First-principles data

Q: What does PBEsol give for SiO2 [P21/c] (-2% biaxial strain in the (001) plane)?
A: The calculated smallest direct gap is 5.738 eV.
Measurements on unstrained SiO2 (P42/mnm) find an optical gap of 8.75 eV (single crystal, 290 K, optical absorption threshold).